We ran PET-OMat-S (machine-learned potential) on orthorhombic Rh2Pt (Pnma) and found that its polycrystalline shear modulus in the Voigt-Reuss-Hill approximation is 118.1 GPa, its isotropic Young's modulus in the Voigt–Reuss–Hill (VRH) scheme is 305.0 GPa, its ν (Hill average) is 0.292, its polycrystalline longitudinal sound velocity is 5.130 km s⁻¹, its v_t (polycrystal) is 2.782 km s⁻¹ and its Debye temperature from elastic wave velocities is 378.6 K.

When a 2D sheet of Sb2SSeTe is calculated with LDA, the conduction band minimum below the vacuum level is 4.91 eV.

We ran rVV10 on a 2D sheet of triclinic BiTe2Br4 (P-1) (1 layer) and found that its calculated E_g is 0.77 eV.

When a (001) film of Na2TiO3 (about 8 Å thick, with Ag for the outermost Na) is calculated with optB86b-vdW, the ionization energy is 6.31 eV.

We ran MS0 on tetragonal SrNi4Ga2 (I4/mcm) and found that its calculated E_g is 0.00 eV.

When orthorhombic W2ReMoSn2 (Cmcm) is calculated with SevenNet-l3i5 (machine-learned potential), the v_t (polycrystal) is 1.638 km s⁻¹ and the Debye temperature from elastic wave velocities is 205.1 K.

We ran HSE06 on a 2D sheet of TiGeTe4 and found that its ionization energy is 5.00 eV.

When a Ta-for-Mn substitution in Cu3Au-type MnPt3 (1 in 8) is calculated with HSE06 (remark: doubtful), the substitution energy E_sub is -1.79 eV.

When Al3Sc6InGa2N12 (P-1) is calculated with PBEsol, the V/N is 10.3 A^3/atom.

We ran PBEsol on tetragonal Ti4PdZn (P4/mmm) and found that its elastic stiffness coefficient c33 is 147.2 GPa, its elastic stiffness coefficient c44 is 98.97 GPa, its ν (Hill average) is 0.315, its polycrystalline longitudinal sound velocity is 5.761 km s⁻¹, its v_t (polycrystal) is 2.993 km s⁻¹ and its Debye temperature from elastic wave velocities is 399.2 K.

We ran EAM (force field) on CoNiCu2 (P3m1) and found that its polycrystalline shear modulus in the Voigt-Reuss-Hill approximation is 64.06 GPa, its isotropic Young's modulus in the Voigt–Reuss–Hill (VRH) scheme is 167.0 GPa, its elastic stiffness coefficient c11 is 241.2 GPa, its elastic stiffness coefficient c12 is 116.8 GPa, its elastic stiffness coefficient c13 is 73.62 GPa and its elastic stiffness coefficient c33 is 264.9 GPa.

We ran r2SCAN+rVV10 on Mo2VReTe8 (Imm2) and found that its a-axis length is 3.529 angstrom, its cell length b is 28.23 angstrom and its lattice parameter c is 6.127 angstrom.

Experimentally, InAs (F-43m) has a surface energy of 0.43 J/m² (single crystal, (110) face, indentation). When the rock-salt indium arsenide(110) surface (12.0 Å film) is calculated with PBEsol, the surface formation energy is 0.63 J/m².

When monoclinic Si2S3O (C2) is calculated with MACE-MPA-0 (machine-learned potential), the E_form is -1.13 eV atom⁻¹.

When triclinic AgSO4 (silver(II) sulfate) (P-1) is calculated with MVS, the electronic DOS in a window of about ±0.4 eV centered on the Fermi energy is 0.321 states/eV per atom.

We ran HSE12s on the hexagonal Y2Co3Ge(10-10) surface (P63/mmc) (13.4 Å film) (remark: doubtful: the cells may be in different spin or electronic states, so their differences needn't come from the stated change) and found that its WF is 2.91 eV.

Experimentally, Bi (R-3m) has a volume of 35.38 Å³/atom (diffraction). We ran PBEsol on rhombohedral Bi (R-3m) and found that its V/N is 34.6 A^3/atom.

We ran r2SCAN+SOC on the tetragonal Rh3PtAl4(110) surface (P4/mmm) (4.1 Å film) and found that its electronic DOS in a window of about ±0.2 eV centered on the Fermi energy is 0.439 states/eV per atom.

As measured, bulk Sc2Se3 (Fddd) has a band gap of 2.13 eV. When a 2D sheet of rhombohedral Sc2Se3 (scandium(III) selenide) (R-3m) (1 layer) is calculated with HSE06+D3, the calculated E_g is 2.34 eV.

When rhombohedral SrCuBi (R3m) is calculated with r2SCAN, the V/N is 28.5 A^3/atom.

We ran HSE06 on the rhombohedral Fe4CoAl2(0001) surface (R-3m) (17.3 Å film) and found that its calculated E_g is 0.00 eV.

We ran MACE-MPA-0 (machine-learned potential) on monoclinic Ir3CuAl3 (Cm) and found that its V/N is 14.2 A^3/atom.

We ran HSE06 on the monoclinic Hf2RuAu6(001) surface (C2/m) (12.4 Å film) and found that its calculated E_g is 0.00 eV.

We ran rVV10 on TaPdNiTe3 (P21/m) and found that its frequency of the lowest Γ-point optical mode (negative values denote imaginary frequencies) is 40.33 cm⁻¹.